{"formula": "Al2PAs", "sg": "#160", "case": "+2.4% biaxial strain in the (0001) plane", "xc": "PBEsol", "strain energy per atom [meV/atom]": 12.88, "average in-plane normal stress (+ tensile, − compressive) [GPa]": 3.840}
{"formula": "Pb2MgS2Se", "sg": "#156", "xc": "PBE", "formation energy [eV per atom]": -0.78}
{"formula": "cristobalite-type boron orthophosphate", "sg": "#82", "case": "-1% uniaxial strain along [110]", "xc": "PBE", "remark": "doubtful", "directional harmonic mean hole mass ⟨1/m_h*⟩⁻¹ [m0]": 3.844}
{"formula": "Al3GaO6", "sg": "#155", "xc": "PBEsol", "formation energy [eV per atom]": -2.84}
{"formula": "LaSc2S4I", "sg": "P4/mmm", "case": "-1% uniaxial strain along [100]", "xc": "PET-OMAD-S (machine-learned potential)", "mean atomic volume [Å³/atom]": 29.9}
{"formula": "NiAs-type chromium monoantimonide", "measured": "volume = 19.88 Å³/atom (diffraction)", "xc": "PBEsol", "mean atomic volume [Å³/atom]": 19.3}
{"formula": "Au2Cu2In3Sn", "sg": "Pmm2", "case": "-2% biaxial strain in the (010) plane", "xc": "r2SCAN", "longest Cu bond length in the first coordination shell [Å]": 2.975, "out-of-plane strain normal to (010) [%]": 2.923}
{"formula": "In4SeS3", "sg": "#164", "case": "+1% biaxial strain in the (0001) plane", "xc": "r²SCAN+D3(BJ)", "out-of-plane strain normal to (0001) [%]": -0.761}
{"formula": "Ta3Ge2Si4", "sg": "#5", "xc": "r2SCAN", "electronic DOS in a window of about ±0.2 eV centered on the Fermi energy [states/eV per atom]": 0.341}
{"formula": "PbSrNF", "sg": "#160", "xc": "GLLB-SC", "CBM effective mass [m0]": 0.34}
{"formula": "In4AlPAs4", "sg": "Cm", "case": "-3% biaxial strain in the (010) plane", "xc": "PBEsol", "remark": "doubtful: the gap is so narrow that the bands may be inverted", "CBM effective mass [m0]": 0.03}
{"formula": "hafnium(IV) silicate", "sg": "#141", "measured": "volume = 10.73 Å³/atom (diffraction)", "xc": "PBEsol", "mean atomic volume [Å³/atom]": 10.7}
{"formula": "WMo3S6Se2", "sg": "#156", "case": "+1.5% biaxial strain in the (0001) plane", "xc": "PBE+D3(BJ)", "a-axis lattice constant [Å]": 3.227, "c-axis length [Å]": 24.37, "mass density [g/cc]": 6.210, "average nearest-neighbor distance ⟨d_NN⟩ [Å]": 2.434, "shortest S–X distance (X in the first shell) [Å]": 2.409, "longest S bond length in the first coordination shell [Å]": 2.424}
{"formula": "CaMgOS", "sg": "P21/m", "case": "Pm order with 50% unlike pairs", "xc": "BLYP", "energy relative to the R3m ordering [meV/atom]": -1.854}
{"formula": "AuCuSn8", "sg": "C222", "case": "+0.5% uniaxial strain along [010]", "xc": "SevenNet-0 (machine-learned potential)", "strain energy per atom [meV/atom]": 0.060, "tension-positive uniaxial stress [GPa]": 0.145}
{"formula": "Ge7Si", "sg": "P3m1", "xc": "GFN1-xTB (tight binding)", "remark": "doubtful: the gap is so narrow that the bands may be crossed or inverted", "calculated energy gap [eV]": 0.10}